Volume: calculated and measured

### C9H7NO4 (P21)
| source | value | notes |
|---|---|---|
| lab | 9.94 Å³/atom | 130 K, diffraction |
| r²SCAN+rVV10 | 9.32 Å³/atom | calculated |

### KGaH4 (Pnma)
| source | value | notes |
|---|---|---|
| lab | 15.26 Å³/atom | diffraction |
| DFT-r2SCAN | 14.81 Å³/atom | calculated |

### Sm-123 (Ba2SmCu3O7)
| source | value | notes |
|---|---|---|
| lab | 13.57 Å³/atom | diffraction |
| DFT-r2SCAN | 13.44 Å³/atom | calculated |
| DFT-PBEsol | 13.07 Å³/atom | calculated |
| MACE-MPA-0 (machine-learned potential) | 13.97 Å³/atom | calculated |

### Na2Ti3Cl8 (R3m)
| source | value | notes |
|---|---|---|
| lab | 22.04 Å³/atom | diffraction |
| DFT-PBEsol | 20.92 Å³/atom | calculated |
| DFT-r2SCAN | 21.42 Å³/atom | calculated |
| DFT-PBE | 22.2 Å³/atom | calculated |